HfZr7N8 (space group I4/mmm) (+1% axial strain in the [100] direction) was studied in PET-OMat-S (machine-learned potential), where its volume equals 12.1 Å³/atom. Within SevenNet-l3i5 (machine-learned potential), magnesium metagermanate (space group C2/m) (biaxial ε∥ = -3%, (001) plane) is found to have a volume of 10.3 Å³/atom. Experimentally, unstrained MgGeO3 (C2/c) has a volume of 10.88 Å³/atom (293 K, diffraction). GeSi5N8 (space group R-3m) (biaxial ε∥ = +2.4%, (0001) plane) was studied in PBE, where its volume equals 9.1 Å³/atom. Within MACE-MPA-0 (machine-learned potential), tungsten silicide (space group Fm-3m) is found to have a volume of 16.3 Å³/atom. As measured, WSi2 (I4/mmm) has a volume of 13.48 Å³/atom (diffraction). ScAlPAs (space group Pmn2_1) was studied in PET-OMat-S (machine-learned potential), where its volume equals 23.0 Å³/atom. Within MACE-MPA-0 (machine-learned potential), Si4CGe3 (space group Amm2) is found to have a volume of 18.6 Å³/atom. Within PBEsol, WTaCN (space group Pm) is found to have a volume of 10.5 Å³/atom. yttrium dialuminide (space group Fd-3m) (biaxial ε∥ = +1%, (001) plane) was studied in PBE, where its volume equals 20.7 Å³/atom. CuZn2GaS4 (space group I-42m) (-1% uniaxial strain along [001]) was studied in r²SCAN, where its volume equals 19.0 Å³/atom. Measurements on unstrained CuZn2GaS4 (I-42m) find a volume of 19.03 Å³/atom (299 K, diffraction). Within PET-OMat-S (machine-learned potential), wurtzite boron nitride is found to have a volume of 6.0 Å³/atom. In experiments on BN (F-43m), the volume is 5.91 Å³/atom (diffraction). Within PBE, alpha-Si3N4 (space group P31c) is found to have a volume of 10.8 Å³/atom. As measured, it has a volume of 10.49 Å³/atom (diffraction). Ti3AlC (space group Pm-3m) was studied in revPBE, where its volume equals 14.8 Å³/atom. Within MACE-MPA-0 (machine-learned potential), NbWAl10 (space group P312) is found to have a volume of 15.4 Å³/atom. GaAl3N4 (space group P3m1) (+1.6% axial strain in the [0001] direction) was studied in r²SCAN, where its volume equals 10.8 Å³/atom. coloradoite (mercury(II) telluride) (at 4 GPa) was studied in Stillinger-Weber (force field), where its volume equals 31.0 Å³/atom. Experimentally, HgTe (F-43m) at ambient pressure has a volume of 33.85 Å³/atom (diffraction). Within SevenNet-0 (machine-learned potential), Co3NiSi8 (space group C2/m) (biaxial ε∥ = -0.5%, (001) plane) is found to have a volume of 13.0 Å³/atom.